When CoNiCuAl in F-43m is calculated with DFT-r2SCAN (remark: not the ground state), the computed band gap is 0.00 eV. When NiAu7 in Fm-3m is calculated with DFT-PBE, the volume is 17.1 Å³ per atom. We ran r²SCAN+D3(BJ) on alpha-AuO2F6 (pressure: 3 GPa) and found that its lattice constant a is 4.612 Å, its lattice constant b is 4.786 Å, its lattice constant c is 4.896 Å, its density is 5.520 g/cm³, its mean distance to the nearest neighbour is 1.748 Å and its shortest distance from O to its first shell of neighbours is 1.163 Å. As measured, AuO2F6 (P-1) has a = 4.933, b = 4.973, c = 5.006 Å (diffraction, on the paper's own axes). We ran DFT-PBEsol on HfSnO4 in Pmc2_1 (remark: doubtful) and found that its lattice constant b is 9.511 Å and its lattice constant c is 5.999 Å.